As measured, Mg3BN3 (P63/mmc) has a volume of 12.46 Å³/atom (diffraction).
Q: What does LDA give for magnesium boron nitride (P4/mmm, #123)?
A: The volume is 10.5 Å³ per atom.

Q: What does r²SCAN give for InAl₂P₂As (Cm, #8)?
A: The bulk modulus is 79 GPa.

Q: What does HSE give for KTlO₂ (P6₃/mmc, #194)?
A: The calculated band gap is 2.11 eV.

Q: What does HSE give for ordered Ga₀.₇₅Al₀.₂₅N (R3m, #160) (+0.8% uniaxial strain along [11-20])?
A: The volume is 11.2 Å³ per atom.

When unstrained TeO2 (P41212) is measured, the volume is 14.70 Å³/atom (diffraction).
Q: What does r2SCAN+SOC give for TeO2 (C2) (-1.5% biaxial strain in the (100) plane)?
A: The volume is 15.8 Å³ per atom.

Task: estimate the r²SCAN result for Rh₅Cu (P4/mmm, #123) (at 4 GPa).
Answer: volume 13.2 Å³ per atom

Task: estimate the HSE result for AuIn₂SbTe₂ (I4̄m2, #119).
Answer: volume 33.9 Å³ per atom

Task: estimate the HSE result for MoGaB₄ (Immm, #71).
Answer: volume 8.9 Å³ per atom

Task: estimate the r²SCAN result for Y₂CuAgSn (Amm2, #38) (at 4 GPa).
Answer: lattice constant a 3.525 Å, lattice constant b 4.369 Å, lattice constant c 13.91 Å, density 7.253 g/cm³, mean distance to the nearest neighbour 2.773 Å and shortest distance from Ag to its first shell of neighbours 2.589 Å

Q: What does r2SCAN+SOC give for BaTi₂P₂ (I4/mmm, #139)?
A: The volume is 22.2 Å³ per atom.

Q: What does MACE-MPA-0 (machine-learned potential) give for CsCl-type PdAl (+2.25% shear strain between [110] and [001])?
A: The energy relative to the unstrained cell is 1.744 meV/atom and the shear stress is 1.732 GPa.

Q: What does GGA-PBEsol give for Sc5C3N (P63mc) (+1.5% shear strain between [0001] and [1-100]) (remark: doubtful: differences from other cells or methods may come from unequal k-meshes, smearings or other settings; without LO-TO splitting)?
A: The highest zone-center phonon is 635 cm⁻¹.